At the r²SCAN level, Ca3Ga3Si2TaO14 (space group P321) shows a cell parameter a of 8.105 Å and a unit cell dimension c of 4.978 Å. Experimentally, Ca3Ga3Si2TaO14 (P321) has a = 8.098, c = 4.977 Å (single crystal, 100 K, single-crystal X-ray diffraction).
At the r²SCAN level, SrP (space group No. 189) shows a cell parameter a of 8.077 Å and a unit cell dimension c of 6.051 Å. Experimentally, it has a = 8.04, c = 6.031 Å (diffraction).
At the r²SCAN level, Sc<sub>5</sub>AgS<sub>8</sub> (space group No. 119) shows a cell parameter a of 7.589 Å and a unit cell dimension c of 10.73 Å.
At the r²SCAN level, the Ga<sub>Sn</sub> defect in SnZnCrSe<sub>4</sub> (space group No. 74) (on 1 of 4 sublattice sites) shows a cell parameter a of 7.662 Å, a lattice parameter b of 7.651 Å, a unit cell dimension c of 10.88 Å, an average of the 6 shortest interatomic distances from the doping site of 2.598 Å and a relative change in volume per atom of -2.220 %.